75R-SiC (R3m): calculated and measured properties

Lattice constant a: calculated: r2SCAN 3.078 Å | experiment: 3.08 Å (87R)
Lattice constant c: calculated: r2SCAN 188.9 Å | experiment: 211.4 Å (84R); 188.9 Å (75R); 188.5 Å (75R)
Density: calculated: r2SCAN 3.22 g/cm³ | experiment: 3.21 g/cm³ (75R)
Volume: calculated: PET-OMAD-S (machine-learned potential) 10.35 Å³/atom; MS-B86bl 10.48 Å³/atom; MEAM (force field) 10.35 Å³/atom; r2SCAN 10.33 Å³/atom; GFN1-xTB (tight binding) 11.29 Å³/atom | experiment: 10.34 Å³/atom (diffraction)